Calculated properties

FeGe2 (iron digermanide) (Fmmm), biaxial ε∥ = -1%, (110) plane; DFT (PBE); magnetic moment: 0.0 μB/atom
ZrWC2 (Pmm2), [001] axis strained by -3%, remaining dimensions unchanged; DFT-LDA; DOS within ~0.2 eV of EF: 0.691 states/eV per atom; mean magnitude of the group velocity on the Fermi surface: 3.246 10⁵ m/s; E_strained − E_unstrained: 15.32 meV atom⁻¹; σ (uniaxial, tension positive): -15.27 GPa
cubic lanthanum aluminate (Pm-3m); DFT-LDA; electron effective mass m*: 0.51 m_e
Bi5Sb3S12 (Pm); DFT (PBEsol); electron effective mass m*: 0.54 m_e
Mn2FeNi3 (Pmmm); LAK (remark: doubtful: it includes the strain energy of another functional's geometry); formation energy: 0.1 eV atom⁻¹
TiN (titanium nitride), +1.5% biaxial strain in (001), no Poisson relaxation; DFT (PBEsol) (remark: without LO-TO splitting); top zone-centre optical mode: 531 1/cm
Al6PAs4Sb (R3); PBE+D3; calculated min. direct gap: 1.455 eV
MgSnO2 (P4mm); DFT-LDA; calculated energy gap: 1.4 eV
GeBi2Te4, 2D slab; HSE06@PBE (remark: doubtful); IP: 4.8 eV
NbPtSi2 (Pmmm); DFT (PBEsol); formation energy: -0.6 eV atom⁻¹
Al2Sc3N5 (Immm); PET-OMAD-S (machine-learned potential); lowest ω_opt(Γ) (< 0 if imaginary): 113.4 1/cm
In2GaAlP4 (P-4m2), biaxial ε∥ = -0.5%, (001) plane; GW (G0W0@PBE); calculated energy gap: 2.0 eV; vs experiment: unstrained Al0.25Ga0.25In0.5P (alloy, F-43m): band gap = 2.25 eV (disordered alloy, at direct-indirect crossover composition)
ScMg2Se3F (P-6m2); DFT (PBEsol); electron effective mass m*: 0.66 m_e
MgMnO2 (R-3m); SCAN (remark: not the ground state); largest atomic spin magnetic moment: 4.523 μ_B
MoRu (R-3m); r2SCAN meta-GGA (remark: doubtful: it includes the strain energy of another functional's geometry); formation energy: 0.2 eV atom⁻¹
Mo2SSe2Te (P3m1), biaxial ε∥ = +0.8%, (0001) plane; DFT-LDA; calculated min. direct gap: 0.768 eV
tetragonal copper cadmium germanium selenide, -3.6% biaxial strain in (001), no Poisson relaxation; DFT-LDA; E_strained − E_unstrained: 31.07 meV atom⁻¹; mean biaxial stress (tension positive): -6.745 GPa
B1 hafnium nitride; DFT (PBEsol) (remark: doubtful: two programs disagree under PBEsol); cell volume per atom: 11 A^3/atom; vs experiment: volume = 11.53 Å³/atom (diffraction)
ZrTiSiGe (Pmmm); r2SCAN meta-GGA; DOS within ~0.2 eV of EF: 0.448 states/eV per atom; mean magnitude of the group velocity on the Fermi surface: 3.852 10⁵ m/s
TiPdSi2 (Pmc2_1), uniaxial [001] strain of -2.4%; DFT (PBEsol); longest Ti bond length in the first coordination shell: 2.795 Å; average transverse strain: 0.806 %
KLaSn2O6 (Fm-3m); HSEsol; calculated energy gap: 2.7 eV
HfW2Ta3N6 (Pmm2); DFT (PBE); DOS within ~0.4 eV of EF: 0.390 states/eV per atom
CsRbBi2F8 (P2/m); r2SCAN meta-GGA; calculated min. direct gap: 5.172 eV
W3MoO12 (P4), uniaxial [001] strain of -1%; PBE0@PBE; calculated energy gap: 2.9 eV